Calculated properties

[GGA-PBE] WZ indium phosphide: elastic constant C33 = 118.4 GPa, elastic constant C44 = 25.76 GPa, Poisson's ratio (Hill) = 0.279, calculated Vickers hardness (empirical relation) = 4.644 GPa, longitudinal wave speed cL in a polycrystal = 4.682 km/s, aggregate shear-wave velocity VS = 2.594 km/s [observed: InP (F-43m): Poisson's ratio 0.292 (isotropic average of measured elastic constants), longitudinal speed of sound 5.16 km/s; InP (cubic, F-43m): Knoop hardness 430 kgf/mm²; InP (zincblende, F-43m): transverse speed of sound 3.1 km/s (300 K)]
[revPBE] cubic barium zirconate (Pm-3m, cubic): bulk elastic modulus = 140 GPa
[GGA-PBEsol] Co3GePtSi3 (R3, rhombohedral) (remark: doubtful: it includes the strain energy of another functional's geometry): heat of formation = -0.5 eV per atom
[revPBE] Fe2MnNi9 (P-3m1, trigonal), +1.5% strain applied along the [1-100] axis: net magnetization = 1.2 μB per atom
[GGA-PBE] beta-gallium(III) oxide (C2/m, monoclinic), -1% strain applied along the [010] axis: longest O–neighbour distance in the first coordination sphere = 2.098 Å, average lateral strain = 0.277 %
[EAM (force field)] AgAlCu (Imma, orthorhombic): lowest zone-centre optic mode frequency (negative when imaginary) = -79.99 cm-1
[BLYP] HfSi4Ti2Zr (Pmmm, orthorhombic): average DOS within approximately ±0.2 eV of the Fermi level = 0.515 states/eV per atom
[r²SCAN] CoGe6NiRu (P3m1, trigonal), [1-100], [0001] shear strain component = +3.6%: calculated electronic band gap = 0.0 eV
[GGA-PBEsol] MnCoPdNi (Pmmm), +1% biaxial strain in the (001) plane, other dimensions held: average DOS within approximately ±0.2 eV of the Fermi level = 1.219 states/eV per atom, electron spin polarization in an energy window around EF = -18.62 %, maximum site-projected spin moment = 3.218 μB, E_strained − E_unstrained = 2.329 meV/atom, mean in-plane stress σ∥ (positive = tensile) = 3.476 GPa
[GGA-PBE] GaGe2SbTe5 (P3m1, trigonal), -1.5% biaxial strain parallel to (0001): calculated electronic band gap = 0.0 eV
[LDA] aluminum (Al), external pressure of 4 GPa: average DOS within approximately ±0.2 eV of the Fermi level = 0.380 states/eV per atom, mean Fermi speed = 14.90 10⁵ m/s, isotropically averaged Drude plasma energy = 12.55 eV, ρ0λ averaged over transport directions = 4.921 10⁻¹⁶ Ω m² [observed: Al (Fm-3m) at ambient pressure: plasma energy 12.5 eV (Drude fit to optical data), product of resistivity and mean free path 7.6 10⁻¹⁶ Ω m² (single crystal, by Fuchs' model, residual resistivity against thickness)]
[GGA-PBEsol] scandium (Sc) (Fm-3m, cubic): mean atomic volume = 24 Å³/atom [observed: volume 23.41 Å³/atom (diffraction)]
[GGA-PBE] SeTeZn2, isolated sheet (remark: doubtful: it includes the strain energy of another functional's geometry): heat of formation = -0.2 eV per atom
[revPBE] NbP2Ta (Pmm2, orthorhombic), Pmm2-ordered, unlike-pair fraction 25%: average DOS within approximately ±0.4 eV of the Fermi level = 0.223 states/eV per atom
[GGA-PBEsol] MoReSe4, isolated sheet: average DOS within approximately ±0.2 eV of the Fermi level = 0.420 states/eV per atom
[PBE+D3(BJ)] Ga6In2Se7Te (P3m1, trigonal), [1-100], [0001] shear strain component = +3.6%: mean nearest-neighbour (NN) spacing = 2.527 Å, shortest In–neighbor distance in the first coordination shell = 2.620 Å, longest In–neighbour distance in the first coordination sphere = 2.628 Å
[GGA-PBEsol] Cs2O6SSeZn (R-3m, rhombohedral), +0.5% biaxial strain parallel to (0001): conduction-band effective mass = 0.55 mₑ
[GGA-PBEsol] Co2Mn (P-3m1, trigonal): mean atomic volume = 10 Å³/atom
[r2SCAN+D3(BJ)] HfTa2Te8Zr (P2/m, monoclinic), +2.4% [010] uniaxial strain, lateral dimensions fixed: average DOS within approximately ±0.4 eV of the Fermi level = 0.431 states/eV per atom, E_strained − E_unstrained = 4.002 meV/atom, applied uniaxial stress (σ > 0 for tension) = 1.937 GPa
[SCAN] AsGaInN (P3m1, trigonal): average DOS within approximately ±0.2 eV of the Fermi level = 0.301 states/eV per atom, mean Fermi speed = 4.682 10⁵ m/s
[LDA] body-centered cubic lithium metal: mean atomic volume = 19 Å³/atom [observed: volume 21.05 Å³/atom (20 K, diffraction)]
[revPBE] Ge2Pd6Si (P-6, hexagonal), +1.5% biaxial strain parallel to (0001): average DOS within approximately ±0.2 eV of the Fermi level = 0.217 states/eV per atom
[HSE06@PBE] MoO12W3 (P4, tetragonal), +1.5% biaxial strain parallel to (001): calculated electronic band gap = 1.8 eV
[GGA-PBE] NbS4V, isolated sheet: average DOS within approximately ±0.2 eV of the Fermi level = 0.428 states/eV per atom, electron spin polarization in an energy window around EF = -28.66 %, maximum site-projected spin moment = 1.015 μB